Calculated properties

[DFT (PBE)] Cs1 La1 O2 in #194, at the lattice parameters of CsInO2: calculated minimum direct band gap = 2.558 eV
[DFT (PBEsol)] SrHfO3 in Pm-3m, on the lattice of SrTiO3: calculated minimum direct band gap = 3.832 eV; vs lab value: SrHfO3 (Pnma): band gap 6.1 eV (film, spectroscopic ellipsometry)